When Ir<sub>2</sub>Rh<sub>4</sub>Al<sub>3</sub>Cd<sub>3</sub> (space group Pmmm, no. 47) is calculated with PET-OMat-S (machine-learned potential), the enthalpy of formation is -0.54 eV per atom.

When Y<sub>2</sub>C<sub>3</sub>N<sub>6</sub> (space group C2/m, no. 12) (biaxial ε<sub>∥</sub> = -1.2%, (001) plane) is calculated with PBEsol (remark: doubtful), the orientationally averaged effective hole mass (harmonic average) is 1.454 m0.

We ran PET-OMat-S (machine-learned potential) on Fe (space group R-3m, no. 166) and found that its average volume per atom is 10.4 A^3/atom. As measured, Fe (Im-3m) has a volume of 11.77 Å³/atom (300 K, diffraction).

We ran MS1 on Zn<sub>2</sub>HfSe<sub>4</sub> (space group I-42m, no. 121) and found that its theoretical smallest direct gap is 1.939 eV.